{"compound": "SnCSi22", "space_group": "Amm2", "method": "GFN1-xTB (tight binding)", "bulk modulus K [GPa]": 88}
{"compound": "HfSiC2(11-20) surface", "space_group": "P3m1", "system": "6.7 Å thick film", "method": "PBE", "γ_surf [J/m2]": 1.53}
{"compound": "InGa5PAs5", "space_group": "P3m1", "system": "S substituting for As (site 4 of 5), 1 in 15", "method": "PBEsol", "cell parameter a [Å]": 4.038, "c-axis length [Å]": 19.74, "mean distance between the dopant and its 4 nearest neighbours [Å]": 2.475, "relative variation of the volume per atom [%]": 0.462}
{"compound": "GaSe", "space_group": "P-6m2", "system": "sheet, 4 layers", "method": "HSE06@PBE", "E_vac − E_VBM [eV]": 5.53, "measured": "GaSe (P-6m2): ionisation energy = 5.4 eV (ultraviolet photoemission in ultrahigh vacuum)"}
{"compound": "SnHgSe2", "space_group": "Cm", "system": "nanosheet, 1L nanosheet", "method": "PBE+D3(BJ)", "calculated energy gap [eV]": 1.31}
{"compound": "aluminum arsenide(1 1 0) surface", "system": "6.1 Å thick film", "method": "HSE06@PBE", "electron affinity χ [eV]": 4.82, "measured": "AlAs (F-43m): electron affinity = 3.5 eV (300 K)"}
{"compound": "3C-aluminum nitride", "method": "PBE", "cell parameter a [Å]": 4.403, "measured": "a = 4.38 Å (zincblende, 298 K)"}
{"compound": "WMoS4", "space_group": "Cm", "system": "nanosheet, 2-layer slab", "method": "MS2", "remark": "doubtful", "E_vac − E_VBM [eV]": 5.53}
{"compound": "CsBe2BO3F2", "space_group": "R32", "method": "AM05", "calculated width of the largest electronic gap close to EF [eV]": 6.218, "calculated E_LUMO − E_HOMO [eV]": 6.218, "measured": "optical gap = 8.23 eV (UV absorption edge)"}
{"compound": "ReSTe", "space_group": "F-43m", "system": "(001) surface, 15.0 Å film", "method": "PBEsol", "γ_surf [J/m2]": 0.65}
{"compound": "nickel gallate", "space_group": "R3m", "system": "Fe replacing Ni (4-fold site), site fraction 1/4", "method": "PBE", "net spin magnetization integrated over the cell [μB]": 2.094, "largest on-site spin moment [μB]": 3.590}
{"compound": "rutile titanium dioxide(0 0 1) surface", "space_group": "P42/mnm", "system": "5.9 Å thick film", "method": "r2SCAN", "electron affinity χ [eV]": 4.05, "measured": "TiO2 (rutile, P42/mnm): electron affinity = 4 eV"}
{"compound": "Ta2Mo8Ge3Si3", "space_group": "C2", "method": "PBE", "average DOS within approximately ±0.4 eV of the Fermi level [states/eV per atom]": 0.681}
{"compound": "Sb4Se3Te3", "space_group": "C2/m", "method": "PET-OMat-S+D3(BJ) (machine-learned potential)", "lowest optical-branch frequency at the BZ center (negative for an imaginary mode) [cm^-1]": 53.23}
{"compound": "rhombohedral cadmium metastannate(0001) surface", "system": "15.0 Å thick film", "method": "vdW-DF-cx", "E_vac − E_VBM [eV]": 6.34}
{"compound": "TiGe3O8", "space_group": "P3m1", "method": "PET-MAD-S 1.6 (machine-learned potential)", "remark": "doubtful: the cell and its end members may not have kept one structure", "formation energy referenced to the P63/mmc phases of TiO2 and GeO2 [meV atom⁻¹]": -23.00}